Computed values

Calculations on HfZr3N4 (P-6m2) with PBEsol yield a density of states within about 0.4 eV of the Fermi level of 0.256 states/eV per atom and an energy relative to the P-3m1 order with 25% unlike pairs of 0.058 meV/atom.

With SevenNet-0 (machine-learned potential), we obtain for hexagonal TiCd2 (P63/mmc) an elastic constant C11 of 99.44 GPa, an elastic constant C12 of 43.44 GPa, an elastic constant C13 of 52.33 GPa, an elastic constant C33 of 139.7 GPa and an elastic constant C44 of -26.40 GPa.

With PBE, we obtain for ScAuGe (P63mc) a volume of 19.0 Å³ per atom. In experiments on ScAuGe (P63mc), the volume is 18.34 Å³/atom (diffraction).

Calculations on tetragonal HfZr3O8 (P-42m) with PBE yield a calculated band gap of 4.15 eV.

Calculations on hexagonal Ni4OF6 (P63mc) with PBE+U yield a largest spin moment on one atom of 1.850 μB.

Calculations on hexagonal KMnCO3F (P-6m2) with r²SCAN (remark: not the ground state) yield a volume of 13.0 Å³ per atom.

With MACE-MPA-0+D3(BJ) (machine-learned potential), we obtain for CdZnSnO4 (Pmc21) (remark: doubtful: it relaxed to a cell whose proportions differ from the given one's by over 8%) a lowest optical phonon at the zone centre (negative if imaginary) of 31.05 cm⁻¹.

With PBEsol, we obtain for rhombohedral ZrPd4AuZn2 (R-3m) a density of states within about 0.2 eV of the Fermi level of 0.556 states/eV per atom.

With PBE+U, we obtain for cubic CaFe3Ru4O12 (Im-3) a lattice constant a of 7.581 Å.

With PET-OMat-S (machine-learned potential), we obtain for TiW4 (Fmmm) (-1.6% biaxial strain in the (001) plane) an energy relative to the unstrained cell of 10.94 meV/atom and a mean in-plane stress, positive in tension of -7.018 GPa.

With PBE, we obtain for Cu6ZnGe (P-6m2) (+0.8% biaxial strain in the (0001) plane) a density of states within about 0.2 eV of the Fermi level of 0.312 states/eV per atom.

With HSEsol, we obtain for tetragonal Hf3SnO8 (I-42m) a calculated smallest direct gap of 5.235 eV.

With SevenNet-l3i5 (machine-learned potential), we obtain for orthorhombic Hf2TaMoSi4 (Pmm2) (remark: doubtful: it relaxed to a cell whose proportions differ from the given one's by over 8%) an energy of formation of -0.41 eV per atom.

With PBE+D3(BJ), we obtain for In2TeSe (R3m) an elastic constant C44 of 10.17 GPa and a Poisson's ratio (Hill average) of 0.275.

Calculations on orthorhombic Hf2ZrCN2 (Imm2) with WC yield a calculated band gap of 0.00 eV.

Calculations on orthorhombic Ir4GeSi3 (Pmc21) with SevenNet-0 (machine-learned potential) yield a lowest optical phonon at the zone centre (negative if imaginary) of 41.56 cm⁻¹.